Calculated properties

Compound & Symmetry & measured & Theory & Result \\
\hline
Na2BaMgI6 & P21 & - & r²SCAN & electronic permittivity 3.57; lowest optical vibration at Γ 25 cm⁻¹; highest vibration at Γ, with the longitudinal shift 229 cm⁻¹ \\
Mg$_2$(CH$_2$O$_2$N)(BO$_3$) & Ama2 & - & r²SCAN & electronic permittivity 2.10 \\
MgCN$_2$ & R$\bar{3}$m & - & r²SCAN & electronic permittivity 3.22 \\
PbGe$_2$O$_6$ & P$\bar{3}$1m & - & r²SCAN & electronic permittivity 5.59; lowest optical vibration at Γ 141 cm⁻¹; highest vibration at Γ, with the longitudinal shift 703 cm⁻¹ \\
alpha-B$_2$O$_3$ & - & - & r²SCAN & electronic permittivity 2.74 \\
β-cristobalite AlPO4 & F-43m & AlPO4 (P3221): electronic permittivity 2.35 (along c, optical value quoted from Weber's handbook) & r²SCAN & electronic permittivity 1.95; lowest optical vibration at Γ -85 cm⁻¹; highest vibration at Γ, with the longitudinal shift 1289 cm⁻¹ \\